First-principles data

1. beta-HgS [F-43m]: BLYP (remark: without LO-TO splitting) top optical phonon 134 cm⁻¹ [experiment: HgS (F-43m): highest zone-centre phonon = 177 cm⁻¹ (film, optical spectra)]
2. monoclinic TaNbN2 [C2/m, #12], -2.4% [100] uniaxial strain, lateral dimensions fixed: CHGNet 0.3.0 (machine-learned potential) energy relative to the unstrained cell 6.042 meV/atom, uniaxial stress, positive in tension -7.558 GPa
3. B2 CoGa, -3.6% uniaxial strain parallel to [110]: AM05 lowest optical phonon at the zone centre (negative if imaginary) 237.7 cm⁻¹
4. cubic ZrCoP [F-43m, #216]: WC hole mass (harmonic mean over directions) 1.228 m_e
5. face-centered cubic cobalt metal, (001)-layered antiferromagnetic order: DFT-PBE density of states within about 0.4 eV of the Fermi level 2.296 states/eV per atom, largest spin moment on one atom 0.000 μB, Drude plasma energy (mean over directions) 7.852 eV, resistivity times mean free path, ρλ (mean over directions) 2.817 10⁻¹⁶ Ω m², energy relative to the ferromagnetic start 178.2 meV per Co atom [experiment: Co (P63/mmc): plasma energy = 3.97 eV (Drude fit by eye to infrared optical constants), product of resistivity and mean free path = 12.2 10⁻¹⁶ Ω m² (film, by Fuchs' model, Fuchs-Sondheimer fit of resistivity against thickness); Co (cubic close-packed (fcc), nanocrystalline, Fm-3m): ordered moment = 1.8 μB (film, 21.6 nm, for Co, 300 K, SQUID magnetometry)]
6. orthorhombic NaLaHf2O6 [Amm2, #38]: revPBE (remark: doubtful: it includes the strain energy of another functional's geometry) energy of formation -3.10 eV per atom
7. rhombohedral K2Br3 [R-3c, #167]: DFT-PBEsol density 3.050 g/cm³, mean distance to the nearest neighbour 3.191 Å, lattice constant a 8.697 Å, mean distance from the K site to its 6 nearest neighbours 3.202 Å
8. tetragonal Sr2NbSnO6 [P4/mmm, #123], pressure: 4 GPa: DFT (LDA) lattice constant a 5.647 Å, lattice constant c 3.979 Å, density 6.319 g/cm³, mean distance to the nearest neighbour 2.156 Å, mean distance from the Nb site to its 6 nearest neighbours 1.991 Å
9. LuTaPtZn [P4mm], on the lattice of ScTaPtZn: LAK density of states within about 0.2 eV of the Fermi level 0.578 states/eV per atom, mean Fermi velocity 4.431 10⁵ m/s
10. rhombohedral AgAlPt3O8 [R3m, #160], (0001)-plane biaxial strain: +2%: MACE-MPA-0+D3(BJ) (machine-learned potential) energy relative to the unstrained cell 7.684 meV/atom, mean in-plane stress, positive in tension 5.105 GPa
11. orthorhombic NbMoN2 [Pmm2, #25], under biaxial strain of -3.6% in the (001) plane, other dimensions fixed: DFT-PBEsol density of states within about 0.2 eV of the Fermi level 0.343 states/eV per atom, energy relative to the unstrained cell 84.41 meV/atom, mean in-plane stress, positive in tension -39.12 GPa
12. rhombohedral La2ScAlO6 [R-3, #148]: DFT-PBEsol (remark: without LO-TO splitting) top optical phonon 720 cm⁻¹